hybrid DFT (HSE06) predicts that rock-salt ScSe [Fm-3m] has a volume of 20.1 Å³/atom. Experimentally, it has a volume of 20.09 Å³/atom (diffraction).
MACE-MPA-0+D3(BJ) (machine-learned potential) predicts that C8H8BrNO2 [No. 4] (at a pressure of 4 GPa) has a volume of 9.4 Å³/atom. In experiments on C8H8BrNO2 (P21) at ambient pressure, the volume is 10.97 Å³/atom (296 K, diffraction).
DFT (r2SCAN) predicts that Pd2Zn3 [P-3m1] (+1% biaxial strain in the (0001) plane) has a volume of 16.1 Å³/atom.
BEEF-vdW predicts that N2OTaY [No. 99] has a volume of 14.5 Å³/atom.
PET-OMat-S (machine-learned potential) gives NbV5W4 [No. 123] a volume of 14.9 Å³/atom.
DFT (r2SCAN) predicts that Mg2Pd9Sc [No. 166] (at a pressure of 16 GPa) has a volume of 15.5 Å³/atom.
HSE06+D3 gives C3H3N7S3 [No. 2] (at a pressure of 3 GPa) a volume of 11.9 Å³/atom.
DFT (r2SCAN) gives MnZn3Te2Se2 [Cmm2] (remark: not the ground state) a volume of 26.1 Å³/atom.
DFT (PBEsol) gives MgZrN2 [P3m1] a volume of 12.6 Å³/atom.
MACE-MPA-0 (machine-learned potential) gives Cr2Hg4Rh3Ru3 [No. 47] a volume of 16.0 Å³/atom.
DFT (PBEsol) predicts that Al2Co6Fe3In [No. 71] (uniaxially strained by -0.75% along [100]) has a volume of 11.6 Å³/atom.
PBE0 predicts that AlCd2LiTe4 [No. 121] has a volume of 32.6 Å³/atom.
r²SCAN+D3(BJ) predicts that C26H26S2 [No. 2] has a volume of 9.1 Å³/atom. Experimentally, C26H26S2 (P-1) has a volume of 9.44 Å³/atom (120 K, diffraction).
hybrid DFT (HSE06) gives Cu2ZnGeS2Te2 [C2] a volume of 22.8 Å³/atom.
DFT (PBEsol) predicts that HgI2Mn [No. 12] has a volume of 33.1 Å³/atom.
DFT (PBEsol) gives Sc2ZrTiCo4 [P4/mmm] (+3.6% biaxial strain in the (100) plane) a volume of 14.9 Å³/atom.